Task: estimate the PBE+D3(BJ) result for a freestanding sheet of GaS (space group R3m) (1 ML).
Answer: formation energy per atom -0.67 eV per atom

Task: estimate the rev-vdW-DF2 result for 2H-WS$_{2}$ (space group P6$_{3}$/mmc).
Answer: formation energy per atom -0.97 eV per atom
In experiments on it, the formation enthalpy is -259.4 kJ/mol (C7, 298.15 K).

Task: estimate the PBEsol result for MgCd$_{3}$SnSiO$_{8}$ (space group R3m).
Answer: formation energy per atom -1.74 eV per atom

Task: estimate the optB86b-vdW result for Ti$_{3}$MoN$_{2}$ (space group Imm2) (remark: doubtful: it includes the strain energy of another functional's geometry).
Answer: formation energy per atom -1.20 eV per atom

Task: estimate the PBEsol result for ordered Ta$_{0.8}$Nb$_{0.2}$C (space group R$\bar{3}$m).
Answer: formation energy per atom -0.67 eV per atom

Task: estimate the PBE+D3(BJ) result for Sb$_{4}$P$_{3}$Cl$_{3}$ (space group Pm).
Answer: formation energy per atom -0.20 eV per atom

Task: estimate the PBE result for W$_{5}$Au$_{3}$ (space group Im$\bar{3}$m).
Answer: formation energy per atom 0.64 eV per atom

Q: What does PBE give for In$_{2}$TeS$_{2}$ (space group Imm2)?
A: The formation energy per atom is -0.44 eV per atom.

Task: estimate the PET-OMat-S (machine-learned potential) result for MnFeCoPd$_{3}$Ni$_{6}$ (space group Pm).
Answer: formation energy per atom -0.05 eV per atom

Q: What does SCAN give for MnP-type PtGe (space group Pnma) (remark: doubtful: it includes the strain energy of another functional's geometry)?
A: The formation energy per atom is -0.63 eV per atom.
Measurements on it find a formation enthalpy of -91 kJ/mol (by direct synthesis calorimetry).

Task: estimate the r²SCAN result for MoW$_{2}$O$_{9}$ (space group P$\bar{3}$m1) (remark: doubtful: it includes the strain energy of another functional's geometry).
Answer: formation energy per atom -2.15 eV per atom

Q: What does revPBE give for LiAgBi2I8 (space group C2/m) (remark: doubtful: it includes the strain energy of another functional's geometry)?
A: The formation energy per atom is -0.57 eV per atom.

Q: What does rVV10 give for CdI2-type FeBr2 (space group P-3m1)?
A: The formation energy per atom is -0.67 eV per atom.
Measurements on it find a formation enthalpy of -250 kJ/mol (trigonal).

Q: What does PET-OMAD-S (machine-learned potential) give for ordered WGe$_{0.5}$Si$_{1.5}$ (space group Amm2)?
A: The formation energy per atom is -0.32 eV per atom.

Q: What does r²SCAN give for ordered Si$_{1.5}$Ge$_{1.5}$N$_{4}$ (space group Pm) (remark: doubtful: it includes the strain energy of another functional's geometry)?
A: The formation energy per atom is -0.71 eV per atom.

Q: What does PET-OMat-S (machine-learned potential) give for MgGeN$_{2}$ (space group R$\bar{3}$m)?
A: The formation energy per atom is -0.38 eV per atom.